Calculated properties

Al$_4$Lu$_3$Y (Im$\bar{3}$m)
functional: DFT-HSE06
mean atomic volume: 22 A^3/atom

Pb$_3$STe$_2$ (C2/m)
functional: DFT-r2SCAN
mean atomic volume: 32 A^3/atom

CoTi$_5$ (P4/mmm)
functional: DFT-r2SCAN
lowest optical phonon frequency at Γ (imaginary shown as negative): 109.3 cm-1

PbBeSb$_2$ (I$\bar{4}$2d), -1% biaxial strain parallel to (100)
functional: PET-OMAD-S (machine-learned potential)
mean atomic volume: 28 A^3/atom

ZnMg$_2$SeTe$_2$ (I$\bar{4}$m2)
functional: DFT-PBEsol
electron effective mass m*: 0.14 m0

Ti3Pd (Pm-3n)
functional: r2SCAN+rVV10
remark: doubtful: it includes the strain energy of another functional's geometry
E$_f$: -0.4 eV per atom

AlNi$_2$Nb (P4/mmm)
functional: DFT-r2SCAN
remark: doubtful
Drude plasma energy ħω_p along the c axis: 4.965 eV

Zr2AuCu (Pmm2)
functional: PET-OMat-S (machine-learned potential)
shear modulus (VRH average): 28.35 GPa
Hill-averaged Young's modulus: 78.86 GPa
ν$_H$: 0.391
polycrystalline P-wave velocity: 4.005 km s⁻¹
aggregate shear-wave velocity V$_S$: 1.696 km s⁻¹
Debye temperature from elastic wave velocities: 215.2 K

Zn$_2$BeCdS$_4$ (R3m)
functional: mTASK
hole effective mass (harmonic mean over directions): 0.647 m0

ZnNiBaF$_6$ (P312)
functional: PBEsol+SOC
maximum local spin moment: 1.665 μB
highest atom-resolved orbital moment m$_L$ in absolute value: 0.159 μB

Ni$_2$Ag$_4$Ti$_2$B (I4/mmm), lattice fixed to that of Ti$_2$Rh$_4$Ni$_2$B
functional: DFT-HSE06
calculated bandgap: 0.0 eV

BiNbO4 (C2/c), -1% biaxial strain in the (001) plane
functional: DFT-HSE06
mean atomic volume: 13 A^3/atom
experiment: unstrained BiNbO4 (P-1): volume = 13.55 Å³/atom (diffraction)

4H-SiC, +1.5% biaxial strain parallel to (10$\bar{1}$0)
functional: AM05
E(ε) − E(0): 7.684 meV/atom
mean in-plane stress (negative in compression): 7.651 GPa

half-Heusler HfIrSb (F-43m)
functional: DFT-PBEsol
compression modulus: 172 GPa

Al$_4$AuRh$_3$ (P4/mmm)
functional: DFT-r2SCAN
unit-cell parameter a: 2.973 angstrom
c: 12.60 angstrom
D$_{calc}$: 9.150 g/cm3
mean nearest-neighbour distance: 2.601 angstrom

Ga$_3$AsSb$_2$ (P3m1), at 4 GPa
functional: DFT (LDA)
DOS near E$_F$ (about ±0.2 eV): 0.028 states/eV per atom